| Crystal | Symmetry | System | experiment | Theory | Atomic volume [Å³ per atom] |
|---|---|---|---|---|---|
| tungsten hemiboride | Pbcn | - | W2B (I4/mcm): volume 12.26 Å³/atom (diffraction) | r2SCAN | 13.1 |
| zinc-blende AlP | F-43m | - | - | LDA | 20.0 |
| H2PbFe2As2O10 | C2/m | - | volume 11.50 Å³/atom (diffraction) | PET-OMat-S (machine-learned potential) | 12.1 |
| wurtzite beryllium selenide | - | - | - | revPBE | 17.7 |
| Zn2As3I | C2/c | -0.75% uniaxial strain along [010] | - | PBE | 24.2 |
| BaSrHfTiO6 | Pmmm | -1.5% [001] uniaxial strain | - | PBEsol | 13.0 |
| Ti2TaCu3 | P3m1 | - | - | EAM (force field) | 15.1 |
| HgNBr | P2_1/c | under 4 GPa pressure | - | PET-OMAD-S (machine-learned potential) | 22.9 |
| Sr2HfNbO6 | P4/mmm | - | - | PBEsol | 13.4 |
| ordered In0.75Al0.25As | P3m1 | - | - | MACE-MPA-0 (machine-learned potential) | 28.0 |
| elpasolite cesium lithium lanthanum chloride | - | - | - | vdW-DF-cx | 30.1 |
| CaPt5 | P6/mmm | - | - | PET-OMat-S (machine-learned potential) | 18.6 |
| MnFeCo2 | P4mm | - | - | PET-OMat-S (machine-learned potential) | 10.4 |
| Fe3CoAu2 | P3m1 | - | - | PET-OMat-S (machine-learned potential) | 14.1 |
| HfZr3O8 | P-4m2 | -1.5% biaxial strain in the (001) plane | - | MACE-MPA-0+D3(BJ) (machine-learned potential) | 11.2 |
| dilithium selenide | Fm-3m | - | volume 18.05 Å³/atom (diffraction) | PW91 | 18.4 |
| ordered AlP0.5As0.5 | P-4m2 | -2.4% isotropic strain within the (001) plane | - | GFN1-xTB (tight binding) | 21.0 |
| NbNiSi | F-43m | - | - | LDA | 14.4 |
| cubic BaF2 | Fm-3m | - | volume 19.86 Å³/atom (diffraction) | PBE | 20.3 |
| In6P3As2Sb | P-4m2 | -3.6% [110] uniaxial strain | - | r2SCAN | 27.8 |
| GeSi3C3Sn | P3m1 | +2.4% isotropic strain within the (11-20) plane | - | PET-OMat-S (machine-learned potential) | 14.7 |
| chalcopyrite LISe | - | - | - | PET-OMat-S+D3(BJ) (machine-learned potential) | 25.6 |
| ordered InAs0.75Sb0.25 | Cm | -0.8% [100] uniaxial strain | - | PBEsol | 29.7 |
| LiScZn4Ge4 | P4mm | - | - | PBEsol | 17.7 |